Computed values

* Y8Sb3Te4 (C2/m, no. 12): HSE06 electronic density of states near the Fermi level (within about 0.4 eV) 0.401 states/eV per atom
* MoCoBa2O6 (Fm-3m, no. 225): GGA-PBEsol electronic density of states near the Fermi level (within about 0.4 eV) 0.338 states/eV per atom, spin polarization ratio near the Fermi energy -83.09 %, maximum site-projected spin moment 2.598 μ_B; vs experiment: ordered moment 2 μB (for Co, 4 K, neutron diffraction)
* Sc3P2Bi (P63/mmc, no. 194), Va_Sc× (3-fold site), supercell of 36 atoms: HSE06 electronic density of states near the Fermi level (within about 0.4 eV) 0.265 states/eV per atom
* IrTi3O (Cmcm, no. 63), Mn_Ir, 1-in-6 replacement: r²SCAN+rVV10 electronic density of states near the Fermi level (within about 0.4 eV) 0.585 states/eV per atom
* YSc7 (Fm-3m), neutral O interstitial, 32-atom cell: GGA-PBEsol electronic density of states near the Fermi level (within about 0.4 eV) 1.667 states/eV per atom
* ordered Ta0.25Nb0.75Pd2 (Immm, no. 71): MS-B86bl electronic density of states near the Fermi level (within about 0.4 eV) 0.565 states/eV per atom
* GaIrO4 (I41md, no. 109), C_O (next to 2 Ga and 1 Ir), 6.25% C-doped: HSE06 electronic density of states near the Fermi level (within about 0.4 eV) 0.135 states/eV per atom
* InSr3O (Pm-3m, no. 221), Sn_In, 1-in-7 replacement: GGA-PBEsol (remark: doubtful: the average over energy may be far from the value at the Fermi level itself, and can even change the other way) electronic density of states near the Fermi level (within about 0.4 eV) 0.629 states/eV per atom